When In$_{2}$GaAs$_{3}$ [P3m1, no. 156] is calculated with HSEsol, the calculated minimum direct energy gap is 0.286 eV.

When Cd$_{2}$HgF$_{6}$ [P$\bar{3}$m1, no. 164] ((0001) in-plane biaxial strain of +3%, no out-of-plane cell relaxation) is calculated with HSE06@PBE, the calculated minimum direct energy gap is 3.911 eV.

We ran B3LYP on GaNbO$_{4}$ [P$\bar{4}$m2, no. 115] and found that its calculated minimum direct energy gap is 3.949 eV.

We ran PBE on NaCuH$_{2}$Te$_{2}$ [Pccm, no. 49] and found that its calculated minimum direct energy gap is 1.344 eV.

When α-GeTe [R3m, no. 160] ((0001) in-plane biaxial strain of +1.6%, no out-of-plane cell relaxation) is calculated with HSE06@PBE, the calculated minimum direct energy gap is 0.866 eV.

In the lab, In0.20Ga0.80N (alloy, P63mc) shows a band gap of 2.4 eV (film, 298 K, n-type, corrected for Fermi energy using interpolated electron mass, resonant Raman scattering). We ran r2SCAN on InGa$_{4}$N$_{5}$ [R3m, no. 160] (-3% (0001) biaxial strain) and found that its calculated minimum direct energy gap is 0.995 eV.

As measured, unstrained BiSb3Te6 (alloy, R-3m) has a band gap of 0.17 eV (FTIR absorption edge). When BiSb$_{3}$Te$_{6}$ [R3m, no. 160] (+3% (010) biaxial strain) is calculated with r2SCAN+D4 (remark: doubtful: the gap is so narrow that the bands may be crossed or inverted), the calculated minimum direct energy gap is 0.067 eV.

When Cs2HfI6 [Fm-3m] is calculated with PBE0@PBE, the calculated minimum direct energy gap is 3.952 eV.